{"formula": "O₅Rb₄W", "sg": "#79", "xc": "HSE06", "density [g/cm³]": 4.854, "mean distance to the nearest neighbour [Å]": 2.213, "lattice constant a [Å]": 8.424, "lattice constant c [Å]": 5.840, "mean distance from the Rb site to its 5 nearest neighbours [Å]": 2.873}
{"formula": "TlInAl2Po4", "sg": "P4/mcc", "xc": "r2SCAN", "volume [Å³/atom]": 33.6}
{"formula": "rhombohedral BiFeO₃", "xc": "r²SCAN+rVV10", "volume [Å³/atom]": 12.3, "measured": "volume 12.40 Å³/atom (10 K, diffraction)"}
{"formula": "Cs2BaSrTe2F2", "sg": "P4mm", "case": "at 4.5 GPa", "xc": "GW (G0W0 from HSE06)", "computed smallest direct gap [eV]": 2.604}
{"formula": "Ag₂FeO₈Ru", "sg": "#82", "xc": "r2SCAN", "lattice constant a [Å]": 5.057, "lattice constant c [Å]": 11.45, "density [g/cm³]": 5.680, "mean distance to the nearest neighbour [Å]": 1.813}
{"formula": "NdBiTe", "sg": "P4/nmm", "xc": "PET-OMat-S (machine-learned potential)", "energy of formation [eV/atom]": -1.09}
{"formula": "CaGeNi₂Si", "sg": "#129", "xc": "r²SCAN+rVV10", "computed band gap [eV]": 0.00}
{"formula": "Hf3ZrC2", "sg": "Pm", "xc": "SevenNet-l3i5 (machine-learned potential)", "shear modulus (Hill average) [GPa]": 46.62, "Young's modulus (Hill average) [GPa]": 124.1, "Poisson's ratio (Hill average)": 0.331, "longitudinal speed of sound in a polycrystal [km/s]": 4.195, "transverse speed of sound in a polycrystal [km/s]": 2.106, "elastic Debye temperature [K]": 272.8}
{"formula": "Cl₁₀H₆Pb₄Si₄", "sg": "#2", "case": "at 4.5 gigapascals", "xc": "rVV10", "mean electron mass [m_e]": 0.40}
{"formula": "Sn4CSi3", "sg": "Amm2", "xc": "HSE06", "density of states within about 0.2 eV of the Fermi level [states/eV per atom]": 0.035}
{"formula": "Al₂BaHfO₆", "sg": "#123", "xc": "evGW0@r²SCAN", "computed band gap [eV]": 3.80}
{"formula": "ordered RhSbSe₀.₂₅S₀.₇₅", "sg": "#146", "xc": "PBEsol", "remark": "doubtful", "mean electron mass [m_e]": 1.31}